DFT results

formula; symmetry; case; functional; remark; result; observed
monoclinic TaBiSr2O6; No. 12; -; MACE-MPA-0+D3(BJ) (machine-learned potential); -; energy of formation -2.8 eV per atom; -
monoclinic NiPtHf2Si4; No. 6; +1.5% (001) biaxial strain; revTPSS; -; density of states within about 0.2 eV of the Fermi level 0.300 states/eV per atom; -
rhombohedral TaCu3S3Te; No. 160; under uniaxial strain of +2% in the [1-100] direction, other dimensions fixed; B3LYP; -; calculated band gap 2.9 eV; -
InB4NP4; R3m; -; AM05; -; density of states within about 0.2 eV of the Fermi level 0.134 states/eV per atom; -
orthorhombic TiMg2PN4; No. 42; -; PBEsol+DMFT; -; "largest lasting moment of a d shell in the paramagnet 0.906 μB; largest instantaneous moment of a d shell 1.450 μB"; -
cubic GaHf3C; No. 221; -; TPSS; -; volume 17 Å³ per atom; -
Cs4K2SbP; P-6m2; +2% uniaxial strain along [0001], other dimensions held; DFT (r2SCAN); -; "energy relative to the unstrained cell 1.009 meV/atom; uniaxial stress, positive in tension 0.383 GPa"; -
orthorhombic AgK3H4; No. 44; -; hybrid DFT (HSE06); -; volume 20 Å³ per atom; -
triclinic C12H16Cl2CuN4O8; No. 2; -; DFT (LDA); doubtful; volume 9 Å³ per atom; volume = 10.03 Å³/atom (296 K, diffraction)
tetragonal Fe2CuNb3; No. 123; -; DFT (LDA); -; net moment 0.3 μB per atom; -
Pb5Bi2O2; P4/mmm; -; SCAN; -; density of states within about 0.2 eV of the Fermi level 0.061 states/eV per atom; -
tetragonal V2N; No. 141; -; hybrid DFT (HSE06); -; calculated band gap 0.0 eV; -